Compound & Space group & Case & Method & Volume per atom [Å^3/atom] & experiment \\
\hline
orthorhombic ordered AlP$_{0.75}$Sb$_{0.25}$ & Amm2, No. 38 & +2% uniaxial deformation along [100] & PET-OMat-S (machine-learned potential) & 23.2 & - \\
A15 Cr$_{3}$Ge & - & - & DFT-LDA & 11.2 & - \\
monoclinic intermetallic In$_{4}$Pb & C2/m, No. 12 & - & HSE12 & 27.6 & - \\
orthorhombic BeCdO$_{2}$ (beryllium cadmium oxide) & Pmn2$_{1}$, No. 31 & - & r2SCAN+D3(BJ) & 10.1 & - \\
cubic intermetallic SrLaAgIn & F$\bar{4}$3m, No. 216 & - & r2SCAN-L & 30.6 & - \\
trigonal Ga$_{3}$PSb$_{2}$ & P3m1, No. 156 & - & HSE & 26.0 & - \\
β-PbO2 & P42/mnm & - & HSE & 13.8 & volume = 13.88 Å³/atom (diffraction) \\
rhombohedral ordered Mg$_{0.4}$Zn$_{0.6}$S$_{0.6}$Te$_{0.4}$ & R3m, No. 160 & +2% uniaxial deformation along [1$\bar{1}$00] & r2SCAN+rVV10 & 24.3 & - \\